ordered AgCl0.6I0.4 (Immm, no. 71) by DFT (PBE) => electron band mass 0.21 m0
Mo3 S5 Se3 Ta1 (P3m1, no. 156) by r2SCAN+D3(BJ) (remark: doubtful) => max. atomic spin moment ms 0.441 μ_B
Th2InH4 (thorium indium hydride) (I4/mcm, no. 140) by MACE-MPA-0 (machine-learned potential) => bulk modulus K 100 GPa
PbSiSe3 (R3m), -0.8% biaxial strain in the (0001) plane by rev-vdW-DF2 => length of lattice vector a 3.634 Å, c-axis lattice parameter 32.92 Å, density ρ 6.249 g/cm3, mean NN distance 2.626 Å, minimum distance from Se to its nearest neighbors 2.525 Å, maximum first-shell Se–neighbour separation r_max 2.769 Å
MnFeNi intermetallic (I4mm, no. 107) by DFT (PBE) (remark: not the ground state) => net magnetic moment μ 1.25 μB/atom
ordered W0.5Mo0.5Se2, 2D sheet, strained +0.8% along both in-plane axes by optB86b-vdW => electron band mass 0.42 m0
MgAg2 intermetallic (Immm, no. 71), -2.25% strain applied along the [001] axis by DFT (LDA) => mean atomic volume 16.5 Å^3/atom
ordered PbSe0.25S0.25Te0.5 (P4/mmm, no. 123), sheared by +4.5% between the [001] and [110] axes by DFT (r2SCAN) => calculated E_gap 0.22 eV
B2 NbRu (Pm-3m, no. 221) by MS2 => N(E) within ~0.2 eV of EF 1.459 states/eV per atom, mean Fermi velocity ⟨vF⟩ 3.257 10⁵ m/s
Zn4Hg2SeSTe4 (C2) by Stillinger-Weber (force field) => lowest zone-center optical phonon frequency (negative if imaginary) 50.72 cm⁻¹
TiWO5 (titanium tungsten oxide) (Amm2, no. 38), (010)-plane biaxial strain: +1.5% by DFT (LDA) => maximum first-shell O–neighbour separation r_max 2.016 Å, ε⊥ (normal to the (010) plane) -0.816 %
Ba2ZrSnO6 (barium zirconium tin oxide) (P4/mmm, no. 123) by WC => enthalpy of formation -2.95 eV atom⁻¹
delafossite ScCuO2 (R-3m), +1.2% uniaxial strain along [0001] by DFT (PBE) => mean atomic volume 13.1 Å^3/atom [experimental value: unstrained ScCuO2 (R-3m): volume = 12.75 Å³/atom (diffraction)]
C1 Si3 (P3m1, no. 156), (0001)-plane biaxial strain: -1.2% by DFT (PBE) => mean atomic volume 14.7 Å^3/atom
ordered Pd2Ge0.5Si0.5 (C2/m, no. 12), (001)-plane biaxial strain: -2.4% by DFT (PBEsol) => N(E) within ~0.2 eV of EF 0.376 states/eV per atom, energy relative to the unstrained structure 11.91 meV per atom, average in-plane stress (tensile positive) -4.751 GPa
NiAg intermetallic (R-3m, no. 166) by DFT (PBE) => density ρ 9.615 g/cm3, mean NN distance 2.716 Å, length of lattice vector a 2.744 Å, c-axis lattice parameter 13.23 Å, average Ni-site bond length (12 nearest neighbors) 2.730 Å
MnNiP2S6, sheet, +1% uniaxial strain along a shortest lattice vector by DFT (PBE) => max. atomic spin moment ms 4.298 μ_B, energy relative to the unstrained structure 0.561 meV per atom, σ2D (uniaxial, tensile positive) 0.637 N/m
Pb2TiSnO6 (lead titanium tin oxide) (P4/mmm, no. 123) by DFT (PBEsol) => mean atomic volume 12.8 Å^3/atom
MnP-type NiSi, (001)-plane biaxial strain: -3% by PET-OMat-S (machine-learned potential) => mean atomic volume 11.8 Å^3/atom [experimental value: unstrained NiSi (Pnma): volume = 12.10 Å³/atom (diffraction)]
B2 SiRu by DFT (PBEsol) => N(E) within ~0.2 eV of EF 0.116 states/eV per atom
Pb2BiNbO6 (lead bismuth niobium oxide) (P4/mmm, no. 123) by MACE-MPA-0 (machine-learned potential) => enthalpy of formation -1.59 eV atom⁻¹
I3 Sb1 (P6_3, no. 173) by DFT (LDA) (remark: doubtful) => mean atomic volume 37.6 Å^3/atom [experimental value: I3 Sb1 (R-3): volume = 42.20 Å³/atom (diffraction)]
α-Al by DFT (PBE) => density ρ 2.726 g/cm3, mean NN distance 2.854 Å, length of lattice vector a 4.036 Å, smallest separation between any aluminum atom and another atom 2.854 Å [experimental value: density = 2.7 g/cm³ (fcc), a = 4.05 Å (fcc, 298 K, X-ray diffraction)]
cubic perovskite BaZrO3 by DFT (PBEsol) => mean atomic volume 14.7 Å^3/atom [experimental value: volume = 14.73 Å³/atom (diffraction)]
CdHfBi2 intermetallic (R-3m, no. 166) by DFT (LDA) => N(E) within ~0.2 eV of EF 0.404 states/eV per atom, mean Fermi velocity ⟨vF⟩ 7.075 10⁵ m/s
TaW intermetallic (Cmmm, no. 65) by DFT (PBE) => mean atomic volume 17.0 Å^3/atom
PbSi3C2Ge2 (P3m1), at 2 GPa by DFT (LDA) => mean atomic volume 15.4 Å^3/atom
IrCoSi2 (iridium cobalt silicide) (Pmc2_1, no. 26) by PET-OMat-S (machine-learned potential) => polycrystalline shear modulus in the Voigt-Reuss-Hill approximation 101.0 GPa, Hill-averaged Young's modulus 259.7 GPa, Hill-averaged Poisson ratio 0.285, polycrystalline longitudinal elastic wave velocity vl 5.843 km s⁻¹, transverse wave speed cT in a polycrystalline solid 3.203 km s⁻¹, θD^el 452.7 K
ordered AlP0.5As0.25Sb0.25 (P-42m, no. 111), under uniaxial strain of -3.6% in the [110] direction, other dimensions fixed by PBE+D3 => energy relative to the unstrained structure 13.26 meV per atom, applied uniaxial stress (σ > 0 for tension) -5.105 GPa
GeSi6C7 (I-4m2) by PET-OMat-S (machine-learned potential) => polycrystalline shear modulus in the Voigt-Reuss-Hill approximation 175.8 GPa, Hill-averaged Young's modulus 408.7 GPa, elastic stiffness constant C11 468.1 GPa, elastic stiffness constant C12 18.90 GPa, elastic stiffness constant C13 118.6 GPa, elastic stiffness constant C33 366.2 GPa
ordered W0.5Mo0.5S1.75Se0.25 (P3m1, no. 156), (0001)-plane biaxial strain: -2% by DFT (LDA) => harmonic mean of the directional hole effective masses 1.038 m0
ordered Ta0.75Nb0.25N (C2/m, no. 12) by PET-OMat-S (machine-learned potential) => transverse wave speed cT in a polycrystalline solid 3.660 km s⁻¹, θD^el 549.4 K